First-principles data

| crystal | symmetry | system | experiment | functional | remark | result |
|---|---|---|---|---|---|---|
| (100)-oriented orthorhombic GeO2 surface | Pnma, #62 | film thickness 4.8 Å | bulk GeO2 (rutile, P42/mnm): band gap 4.68 eV (10 K, optical absorption) | GW (G0W0@r²SCAN) | - | calculated smallest direct gap 6.199 eV |
| tetragonal Y5Ru4Ga | P4/mmm, #123 | neutral vacancy on the Y sublattice (V(Y)) (8-fold site), 40-atom supercell | - | r2SCAN | - | density of states within about 0.4 eV of the Fermi level 0.767 states/eV per atom |
| monoclinic MoVS3Se | Cm, #8 | two-dimensional crystal, 1-layer slab | - | r²SCAN+D3(BJ)+SOC | - | cleavage energy 0.50 J/m2 |
| YTaO4 | Pmn21 | (100) surface, 7.1 Å film | - | r2SCAN | - | surface energy 0.95 J/m2 |
| monoclinic PbCO2Cl | C2/m, #12 | B atom occupying a C lattice site (B(C)), 1 out of 8 | - | PBEsol | - | substitution energy -0.47 eV |
| rhombohedral ScFe6Ge4 | R-3m, #166 | - | - | PBEsol+DMFT | not the ground state | largest lasting moment of a d shell in the paramagnet 1.559 μB; largest instantaneous moment of a d shell 2.223 μB; mass enhancement of the quasiparticles 3.692 |
| MgLa2IrO6 | - | (010) slab, thickness ≈ 8 Å, Se substituted for the outermost O | - | r2SCAN | - | work function 4.90 eV |
| rhombohedral Ti2Hf2MoC5 | R-3m, #166 | neutral interstitial B atom (B(i)), 40-atom supercell | - | r2SCAN | - | largest shift of a host atom 0.206 Å |
| MnGeO3 | C2/c | Sb substituting for Ge, 1 in 8 | - | r²SCAN+rVV10 | not the ground state | net spin moment of the cell 39 μB; largest spin moment on one atom 4.345 μB |
| SrAsH | P21/m | neutral As vacancy, 48-atom cell, from the pure elements | - | r²SCAN+D3(BJ)-ATM | doubtful | defect formation energy 2.24 eV |
| WAl12 | Im-3 | Cd substituting for W, 1 in 4 | - | r2SCAN | - | lattice constant a 7.567 Å; mean distance from the doped site to its 12 nearest neighbours 2.854 Å; change in volume per atom 1.120 % |
| rhombohedral Sc4Pt2AgZn | R-3m, #166 | neutral Sc-on-Pt antisite (Sc(Pt)), pure-element reservoirs, 32-atom supercell | - | MS-PBEl | doubtful: it includes the strain energy of another functional's geometry | defect formation energy 3.75 eV |
| (001)-oriented tetragonal Cr2As surface | P4/nmm, #129 | film thickness 18.7 Å | - | PBEsol | doubtful | work function 4.11 eV |
| (110)-oriented monoclinic PbSnO3 surface | C2/m, #12 | film thickness 12.7 Å | bulk PbSnO3 (Fd-3m): band gap 2.8 eV (powder, UV-vis diffuse reflectance) | HSE06 | - | calculated smallest direct gap 3.254 eV |
| orthorhombic AuAg12Sn3 | Amm2, #38 | Ga atom occupying a Sn lattice site (Ga(Sn)) (site 1 of 2), 1 out of 6 | - | PBEsol | - | density of states within about 0.4 eV of the Fermi level 0.291 states/eV per atom |
| (110)-oriented tetragonal Ir3Rh5 surface | P4/mmm, #123 | film thickness 3.8 Å | - | HISS | - | work function 5.38 eV |
| MgRh4Zn2Ge | P4/mmm | - | - | HSE06 | - | density of states within about 0.4 eV of the Fermi level 0.249 states/eV per atom |
| monoclinic KSn2S4 | Cm, #8 | - | - | PBEsol | - | calculated band gap 1.60 eV |
| (100)-oriented tetragonal Y5SiSe4 surface | I4/m, #87 | film thickness 9.0 Å | - | HSE06 | - | calculated band gap 0.00 eV |
| rhombohedral AlN | R3m, #160 | neutral vacancy on the N sublattice (V(N)) (site 1 of 5), 70-atom supercell | - | r²SCAN+D4 | - | net spin moment of the cell 1 μB; largest spin moment on one atom 0.070 μB |
| Cu2ZnAl2 | Pmmn | (100) surface, 6.1 Å film | - | r²SCAN+rVV10 | doubtful | work function 4.58 eV |
| (010)-oriented monoclinic Sr2Ir2Sn surface | C2/c, #15 | film thickness 9.1 Å | - | PBEsol | - | work function 3.39 eV |
| (010)-oriented monoclinic LaCoC surface | P2_1/c, #14 | film thickness 12.5 Å | - | r²SCAN+rVV10 | - | density of states within about 0.2 eV of the Fermi level 0.426 states/eV per atom |
| tetragonal MgSc2Pd3 | P4/mmm, #123 | - | - | HSE06 | - | density of states within about 0.4 eV of the Fermi level 0.419 states/eV per atom |
| orthorhombic Cd4SeTe3 | Amm2, #38 | - | - | LDA | - | volume 32.0 Å³/atom |
| MgV5Ru6 | - | (001) film, about 13 Å thick ({110} on the underlying cubic axes) | - | r2SCAN | - | work function 4.90 eV |
| monoclinic Hf3Ta4NbC8 | Cm, #8 | neutral vacancy on the Ta sublattice (V(Ta)) (site 4 of 4), 48-atom supercell | - | PBEsol | - | density of states within about 0.4 eV of the Fermi level 0.265 states/eV per atom |
| tetragonal SrCoRuGe2 | I-4m2, #119 | neutral vacancy on the Co sublattice (V(Co)), pure-element reservoirs, 25-atom supercell | - | BEEF-vdW | doubtful: it includes the strain energy of another functional's geometry | defect formation energy 1.19 eV |
| (010)-oriented monoclinic AgZnGaS3 surface | Cm, #8 | film thickness 7.6 Å | - | PBEsol | - | ionization energy 5.93 eV |
| RbK3Na2As2 | P3m1 | neutral Rb vacancy, 32-atom cell, from the pure elements | - | PBEsol | - | defect formation energy 0.96 eV |
| rhombohedral LaGaO3 | - | - | LaGaO3 (orthorhombic perovskite, Pnma): band gap 4.4 eV | DD-RSH-CAM | - | calculated widest gap near the Fermi level 6.802 eV; calculated gap between filled and empty levels 6.802 eV |
| ScCu2Si | Cmcm | - | - | PBEsol | - | lowest optical phonon at the zone centre (negative if imaginary) 107.6 cm⁻¹ |